At the r2SCAN+rVV10 level, beta-tin selenide ((001)-plane biaxial strain: +1.5%) shows a unit cell dimension a of 4.311 Å, a unit cell dimension c of 4.189 Å, a volumetric mass density of 6.074 g/cm3, a ⟨dNN⟩ of 2.706 Å, a shortest center-to-vertex distance in the Se coordination polyhedron of 2.706 Å and a longest Se–neighbour distance in the first coordination sphere of 3.014 Å. When unstrained SnSe (Pnma) is measured, the density is 6.18 g/cm³ (theoretical (fully dense) density).

At the rMS-RPBEl level, Rh2Pt3Cu2 (R3m) shows a theoretical energy gap of 0.00 eV.

At the HSE06 level, Co2N (Pbcn) shows a theoretical energy gap of 0.00 eV.

At the PBEsol level, BaSrRu2O6 (Imm2) (uniaxially strained by +0.75% along [001]) shows an electronic density of states near the Fermi level (within about 0.2 eV) of 0.506 states/eV per atom, a spin polarization near EF of -7.67 %, a max. atomic spin moment ms of 1.157 μB, a strain energy of 0.454 meV atom⁻¹ and a uniaxial tensile stress (negative in compression) of 1.611 GPa.

At the PBEsol level, KNaNb2S6 (Cm) shows a volumetric mass density of 3.300 g/cm3, a ⟨dNN⟩ of 2.467 Å, a unit cell dimension a of 8.772 Å, a length of lattice vector b of 8.781 Å, a unit cell dimension c of 5.752 Å and a cell angle beta (conventional cell) of 90.36 °.

At the PBEsol+DMFT level, LiMoPO (Pmma) (using the LiMnPO cell parameters) shows a largest long-lived d-shell local moment in the paramagnetic state of 0.583 μB, a largest instantaneous d-shell magnetic moment of 1.805 μB and an effective mass enhancement of 1.581.

According to PET-OMAD-S (machine-learned potential), In6AlAs7 (R3m) has a frequency of the lowest Γ-point optical mode (negative values denote imaginary frequencies) of 24.42 1/cm.

According to HSE06, SbGaO2Se (P4mm) ((001)-plane biaxial strain: -0.75%) has a cell volume per atom of 16.2 Å^3/atom.

At the r2SCAN+D3(BJ) level, beta-PbO (Pbcm) (-0.8% uniaxial strain along [001]) shows a cell volume per atom of 19.4 Å^3/atom. In the lab, unstrained PbO (Pbcm) shows a volume of 19.22 Å³/atom (diffraction).

At the HSE06 level, SrScAuSe3 (P2_1/m) shows a theoretical energy gap of 0.58 eV.

According to r2SCAN, YScCO (R-3m) has a θD^el of 549.9 K.

At the r2SCAN level, PbPtN (P4_2/mmc) shows a formation energy from the elements of 0.30 eV per atom.

At the r2SCAN+D4 level, C2H6Zn (P2_1/c) (at 2 gigapascals) shows a cell volume per atom of 8.2 Å^3/atom.

At the LDA level, AgAuAl2O4 (P-6m2) shows a cell volume per atom of 10.7 Å^3/atom.

At the HSEsol level, PbTa7O9 (P4/mmm) shows a cell volume per atom of 12.4 Å^3/atom.

According to HSE06, Mn3ZnGe2 (P6/mmm) (using the Mn3SnGe2 cell parameters) has a theoretical energy gap of 0.00 eV.

According to PBEsol+DMFT, Na2RuBr6 (R-3) (using the Ag2RuBr6 cell parameters) has a largest long-lived d-shell local moment in the paramagnetic state of 1.747 μB and a largest instantaneous d-shell magnetic moment of 2.144 μB.

According to PBE0-1/3, chalcopyrite magnesium germanium arsenide ((100)-plane biaxial strain: +1.2%) has a theoretical energy gap of 2.56 eV.

According to PET-MAD-S 1.6 (machine-learned potential), beta-Ga2Se3 (Cc) (+2% uniaxial strain along [001]) has a cell volume per atom of 25.5 Å^3/atom. In the lab, unstrained Ga2Se3 (Cc) shows a volume of 24.56 Å³/atom (diffraction).

According to PBEsol, Y2CN2O2 (P63/mmc) has a cell volume per atom of 13.7 Å^3/atom.

According to HSE06, Ru9Ni (P-6m2) has an electronic density of states near the Fermi level (within about 0.2 eV) of 0.588 states/eV per atom.

At the LDA level, Ba2Zn2As2O (I4/mmm) shows an electronic density of states near the Fermi level (within about 0.2 eV) of 0.232 states/eV per atom.

According to PBEsol, CsCuF6 (R-3) (remark: doubtful) has a conduction-band effective mass of 3.07 m_e.

According to r2SCAN, RuNi4Al5 (P4/mmm) (under uniaxial strain of +1.5% in the [001] direction, other dimensions fixed) has a ⟨dNN⟩ of 2.511 Å, a shortest center-to-vertex distance in the Ni coordination polyhedron of 2.498 Å and a longest Ni–neighbour distance in the first coordination sphere of 2.931 Å.